Computed values

* Rb₂SnBr₂F₂ [Pnma, orthorhombic]: r2SCAN+rVV10 bulk modulus 16 GPa
* Ni2(AsO4)F [Cc]: r2SCAN+U bulk modulus 124 GPa
* Cu₂MgPtO₄ [P2/m, monoclinic]: r2SCAN+U bulk modulus 147 GPa
* full-Heusler ScNi₂Sn: r²SCAN bulk modulus 142 GPa
* Fe₃Sn [Pm-3m, cubic]: r²SCAN bulk modulus 141 GPa
* Cs4Cd2GeSiTe8 [Pca21]: r2SCAN+rVV10 bulk modulus 18 GPa
* Li₁₁Pt₂Au₂ [P4/mmm, tetragonal]: r²SCAN bulk modulus 41 GPa
* Ba₈Bi₁₀O₂₇ [R-3, rhombohedral]: r²SCAN bulk modulus 102 GPa
* Sc3Ni3Si [Cmcm]: r²SCAN bulk modulus 119 GPa
* HfTa₁₀Nb₃C₇ [P3, trigonal]: r²SCAN bulk modulus 256 GPa
* SrBiFeTiO₆ [Pc, monoclinic]: r²SCAN bulk modulus 116 GPa
* LiAg₂SbSeS₃ [P1, triclinic]: r²SCAN bulk modulus 41 GPa
* Sr₃In₄Ga₂As₆ [C2/c, monoclinic]: r²SCAN bulk modulus 52 GPa
* Bi₂PdO₄ [P4/ncc, tetragonal]: PBEsol bulk modulus 58 GPa
* Ti₄V₄Fe₁₄NiBeSi₈ [F-43m, cubic]: r²SCAN bulk modulus 191 GPa
* Mo₂GeSiAs₂ [Cm, monoclinic]: r²SCAN bulk modulus 153 GPa
* RbGeSbO₅ [Pna2₁, orthorhombic]: r²SCAN bulk modulus 85 GPa
* BaCaHgSb₂ [Cmc2₁, orthorhombic]: r2SCAN+rVV10 bulk modulus 37 GPa
* PtRe₂O₆ [P-31m, trigonal]: r²SCAN bulk modulus 263 GPa
* Cu₂TaNb₃O₁₁ [P-1, triclinic]: r2SCAN+U bulk modulus 169 GPa
* NaAg₃NiPdO₆ [R3c, rhombohedral]: r²SCAN bulk modulus 136 GPa
* Ru2TiSn [P63/mmc]: r2SCAN+rVV10 bulk modulus 189 GPa
* NbGaAl₄ [P6₃22, hexagonal]: r²SCAN bulk modulus 114 GPa
* MgPd₃In₄ [Im-3m, cubic]: r2SCAN+rVV10 bulk modulus 109 GPa
* YCI [C2/m, monoclinic]: r2SCAN+D4 bulk modulus 27 GPa [lab value: bulk modulus = 37 GPa (layered monoclinic C2/m, 300 K, neutron powder diffraction under pressure)]
* Ba11SnSiAs8 [Iba2]: r2SCAN+rVV10 bulk modulus 27 GPa
* Ca₂AgNi₂V₂O₈(AsO₄) [P2₁/c, monoclinic]: r2SCAN+U bulk modulus 102 GPa
* TlCu₃S₂ [Pbcn, orthorhombic]: r²SCAN bulk modulus 36 GPa
* MgZn4InGaO8 [R3m]: r²SCAN bulk modulus 158 GPa
* LaNi2B2C [I4/mmm]: r²SCAN bulk modulus 174 GPa
* Os₂GeSi₂ [Pbcn, orthorhombic]: r²SCAN bulk modulus 226 GPa
* TaTe [P-6m2, hexagonal]: r²SCAN bulk modulus 138 GPa